Calculated properties

Formula  Space group  Case  Functional  Remark  Result  lab value
Ga4P3As  Amm2  -  PBEsol  -  unit-cell parameter a 3.886 Å; unit cell dimension b 7.769 Å; unit-cell parameter c 10.98 Å; theoretical density 4.477 g cm⁻³; average nearest-neighbour interatomic distance 2.365 Å; shortest P–neighbor distance in the first coordination shell 2.350 Å  -
cubic MnAg  Pm3̄m, cubic  same cell size and shape as CdAg  r2SCAN  -  elastic modulus C12 45.04 GPa; elastic modulus C44 47.98 GPa; max. atomic spin moment ms 4.372 μB; Poisson's ratio (Voigt–Reuss–Hill average) 0.280  -
hexagonal ZnS  -  -  PBE  without LO-TO splitting  highest Γ-point phonon frequency 322 cm-1  ZnS (F-43m): highest zone-centre phonon = 277 cm⁻¹ (Raman scattering at room temperature)
TlAg3O2  R-3m  at 7.5 GPa  HSE06  -  calculated bandgap energy 0.0 eV  -